First-principles data

Within PBEsol, the ruthenium nickel germanide RuNiGe4 (space group R-3m) (+2% [11-20] uniaxial strain) is found to have a theoretical electronic band gap of 0.00 eV.
Within HSE06@PBE, CDA (space group P21) is found to have a theoretical electronic band gap of 5.68 eV.
lutetium orthotantalate (space group P-4m2) was studied in HSE06+D3(BJ)-ATM, where its theoretical electronic band gap equals 3.87 eV.
Within WC, HfZr3N4 (space group P-6m2) is found to have a theoretical electronic band gap of 0.00 eV.
Within mBJ, Zr2Co2PSb (space group R3m) (at p = 3 GPa) is found to have a theoretical electronic band gap of 1.08 eV.
Within HSE06, ScInAl2N4 (space group P3m1) (-0.75% biaxial strain in the (11-20) plane) is found to have a theoretical electronic band gap of 2.74 eV.
Within r²SCAN, HfTi7Si7Ge (space group Pm) is found to have a theoretical electronic band gap of 0.00 eV.
Within r²SCAN, the La-Pt-In compound LaPt4In (space group F-43m) is found to have a theoretical electronic band gap of 0.00 eV.
Within PBE, GeSi5 (space group P3m1) (biaxial ε_∥ = -1%, (0001) plane) is found to have a theoretical electronic band gap of 0.34 eV.
Measurements on unstrained InBO3 (R-3c) find a band gap of 5.4 eV (powder). calcite-type InBO3 (space group R-3c) (-0.5% biaxial strain in the (0001) plane) was studied in HSE06@PBE, where its theoretical electronic band gap equals 4.70 eV.
Within GW (G₀W₀@PBEsol), CdPbSi2O7 (space group C2) is found to have a theoretical electronic band gap of 2.30 eV.
the cobalt nickel boride CoNiB2 (space group P21/m) (-2.4% axial strain along [001] at fixed cross-section) was studied in LDA, where its theoretical electronic band gap equals 0.00 eV.
the Fe-Pt-Pd compound Fe7PtPd6 (space group P4/mmm) (biaxial ε_∥ = -0.75%, (001) plane) was studied in PBEsol, where its theoretical electronic band gap equals 0.00 eV.
Within MS2, GeTaCSn (space group Pmm2) (at p = 4.5 GPa) is found to have a theoretical electronic band gap of 0.00 eV.
Within PBEsol, the cesium lutetium nickel oxide CsLuNiO3 (space group Imm2) (remark: doubtful: so small a gap may close between the k-points) is found to have a theoretical electronic band gap of 0.07 eV.
Mn4SeTe3 (space group P4mm) (fixed Fe4SeTe3 cell) was studied in rev-vdW-DF2, where its theoretical electronic band gap equals 0.00 eV.
ZrSnS2Se2 (space group C2) (-1.5% [010] uniaxial strain) was studied in PBE0@PBE, where its theoretical electronic band gap equals 2.78 eV.
Within PBEsol, the Fe-Co-Ni compound Fe2Co3Ni3 (space group Pmmm) (+2.4% [100] uniaxial strain) is found to have a theoretical electronic band gap of 0.00 eV.
Within r²SCAN, the potassium sodium tungsten chloride KNaWCl6 (space group F-43m) is found to have a theoretical electronic band gap of 0.00 eV.
Within PW91, L21 YAu2In is found to have a theoretical electronic band gap of 0.00 eV.
Within GW (G₀W₀@PBEsol), the aluminum gallium nitride AlGaN2 (space group P3m1) is found to have a theoretical electronic band gap of 4.08 eV.
mullite-type Bi2Al4O9 ((001) biaxial strain, ε_∥ = +2%, ε_⊥ = 0) was studied in r²SCAN, where its theoretical electronic band gap equals 3.34 eV.
In experiments on SnO2 (rutile, P42/mnm), the band gap is 3.8 eV (powder, UV-vis-NIR diffuse reflectance). Within HSE06@PBE, stannic oxide (space group P21) is found to have a theoretical electronic band gap of 3.73 eV.
Experiment gives unstrained NbO (Pm-3m) a band gap of 0 eV (a metal, no gap). Within PBEsol, NbO (space group Pm-3m) (-2% biaxial strain in the (001) plane) is found to have a theoretical electronic band gap of 0.00 eV.